Calculated properties

formula	space group	case	theory	remark	computed minimum direct band gap [eV]	experiment
SnGeSi6	P-42m	+2.25% uniaxial strain along [110]	GGA-PBEsol	doubtful: the gap is so narrow that the bands may be crossed or inverted	0.049	-
tetragonal Cd2MgMoO6	I4/m	with the lattice vectors of Sr2MgMoO6	GGA-PBE	-	1.450	-
orthorhombic InB3N3As	Pmm2	-	HSE06@PBE	-	1.650	-
orthorhombic YScInN3	Pmmm	-	RPBE	-	1.115	-
rhombohedral ordered InGa0.5Al0.5O3	R3	-	HSE03	-	3.764	-
hexagonal ordered W0.25Mo0.75S2	P-6m2	-	rVV10	-	1.414	-
rhombohedral ScSbSe3	R3m	pressurized to 8 GPa	TPSS	-	0.844	-
MgTe	Fm-3m	-	r2SCAN+D3(BJ)+SOC	-	2.724	MgTe (F-43m): band gap 3.67 eV (2 K)
BaSrZrTiO6	F-43m	+2% biaxial strain in the (001) plane	GGA-PBE	-	2.139	-
orthorhombic Ca2TiSnO6	Pmm2	-	optB86b-vdW	-	3.235	-
rhombohedral InGaO3	R3c	-	HSE	-	3.136	InGaO3 (β-Ga2O3 type, C2/m): band gap 3.3 eV (approximate)
monoclinic YScGa2O6	P21/c	(001) biaxial strain, ε = -1%	GGA-PBEsol	-	2.381	-
CdSeO3	Pnma	+2.25% shear strain between [010] and [100]	GGA-PBEsol	-	3.332	-
wurtzite GaAs	-	-	HSE	-	1.317	GaAs (sphalerite, F-43m): band gap 1.42 eV (298 K)
WMoS2Se2	P3m1	-2% biaxial strain in the (0001) plane	PBE+D3(BJ)	-	1.269	WMoS2Se2 (alloy, P63/mmc): optical gap 1.74 eV (nanostructure, UV-Vis absorbance)
trigonal Mg2ZnO3	P-3m1	-	GW (G0W0@PBE)	-	5.118	-